Calculated properties

Crystal, Space group, System, experiment, Theory, Remark, Result
Cs2CuNiCl6, P-3m1, -, -, r²SCAN, -, mass density 3.721 g/cc; avg. NN distance r_NN 2.652 angstrom; lattice parameter a 7.212 angstrom; cell length c 5.951 angstrom; average distance from the Cs site to its 12 nearest neighbors 3.671 angstrom
MgHg2Zn2Te5, F222, -, -, r²SCAN, -, volume 32.3 Å^3/atom
ZrNbSe4, P2/m, -, -, optPBE-vdW, -, mean density of states in a window of roughly ±0.2 eV centred on E_F 0.456 states/eV per atom
LaCoSn, P4/nmm, -, -, PBEsol+DMFT, -, largest lasting magnetic moment of any d shell in the paramagnetic regime 0.692 μ_B; largest instantaneous d-electron local moment 1.540 μ_B; mass enhancement m*/m 2.312
Zr2WTi2C5, R-3m, at 16 GPa, -, HSE06, -, calculated E_gap 0.00 eV
Sr2CaTi3O9, Pm, -, -, r²SCAN, -, volume 11.7 Å^3/atom
VRh, Cmmm, "ε = -2.25% along [010], all other strain components zero", -, LDA, -, calculated E_gap 0.00 eV
MoW3Te8, Imm2, -2% biaxial strain in the (010) plane, -, rev-vdW-DF2, -, volume 24.7 Å^3/atom
Ca2AlNS2, Cmc21, -, -, TPSSh, -, calculated E_gap 3.79 eV
CaCdPH, P6_3mc, -2% equibiaxial strain in (0001), -, TASK, -, directional harmonic mean hole mass ⟨1/m_h*⟩⁻¹ 0.557 m_e
In2Sc3AlN6, Pm, -, -, HSE06, -, electron effective mass 0.49 m_e
BaPt3B, P4mm, -, -, WC, doubtful: it includes the strain energy of another functional's geometry, ΔH_f -0.51 eV per atom
gamma-tungstic oxide, -, +1% equibiaxial strain in (010), -, SevenNet-l3i5 (machine-learned potential), doubtful, energy difference ΔE with respect to the unstrained lattice 1.991 meV per atom; average in-plane stress (σ_xx + σ_yy)/2 (tensile > 0) 2.540 GPa
Fe6In2SnSb, P-6m2, no spin, -, EV93, -, calculated E_gap 0.00 eV
Zn2In2S5, R3m, -1.5% biaxial strain in the (11-20) plane, unstrained Zn2In2S5 (R3m): volume 22.00 Å³/atom (diffraction), HSE06+D3, -, volume 21.5 Å^3/atom
C3H9IPb, P2_1/m, -, -, PET-OMAD-S+D3(BJ) (machine-learned potential), without LO-TO splitting, top zone-centre optical mode 3102 cm-1